We ran PBEsol on NiPt (C2/m, No. 12) (remark: doubtful: it relaxed to a cell whose proportions differ from the given one's by over 8%) and found that its density of states within about 0.4 eV of the Fermi energy is 1.494 states/eV per atom, its spin polarization near the Fermi level is -39.00 % and its maximum local spin moment is 0.726 μB. In experiments on Ni0.5Pt0.5 (alloy, Fm-3m), the ordered moment is 0.28 μB (for Ni, magnetic diffuse neutron scattering). We ran PBEsol on Nb$_4$InTe$_4$Se$_4$ (F$\bar{4}$3m, No. 216) (remark: without LO-TO splitting) and found that its maximum zone-center phonon frequency (no LO-TO splitting) is 281 cm⁻¹. We ran SevenNet-0+D3(BJ) (machine-learned potential) on a 2D slab of Sn$_4$PtS$_{10}$ (C2/m, No. 12) (1L) and found that its enthalpy of formation is -0.4 eV per atom. When HgZn$_2$Te$_3$ (Imm2, No. 44) is calculated with PBEsol, the m$_e$* is 0.04 mₑ. When the (010) surface of ScZrZn2 (Cmcm) (4.7 Å film) is calculated with HSE06, the density of states within about 0.2 eV of the Fermi energy is 0.721 states/eV per atom. We ran HSE06 on neutral $\mathrm{V_{Zn}}$ (14-fold site) in HfCo$_4$Zn$_8$ (C2/m, No. 12) (26-atom host supercell) and found that its density of states within about 0.4 eV of the Fermi energy is 0.286 states/eV per atom, its spin polarization near the Fermi level is 9.31 %, its net spin magnetization integrated over the cell is 13.72 μB and its maximum local spin moment is 1.824 μB. When iridium(IV) fluoride (010) (Fdd2, No. 43) (14.3-Å-thick slab) is calculated with HSE06, the maximum local spin moment is 1.551 μB. We ran r2SCAN on ScAuSi (P$\bar{6}$m2, No. 187) and found that its unit-cell edge length a is 4.223 Å, its length of lattice vector c is 6.880 Å, its crystal density is 8.439 g/cm^3, its average nearest-neighbor distance ⟨d$_{NN}$⟩ is 2.612 Å and its smallest interatomic separation is 2.501 Å. Experimentally, it has a = 4.212 Å (single crystal, single-crystal diffractometry).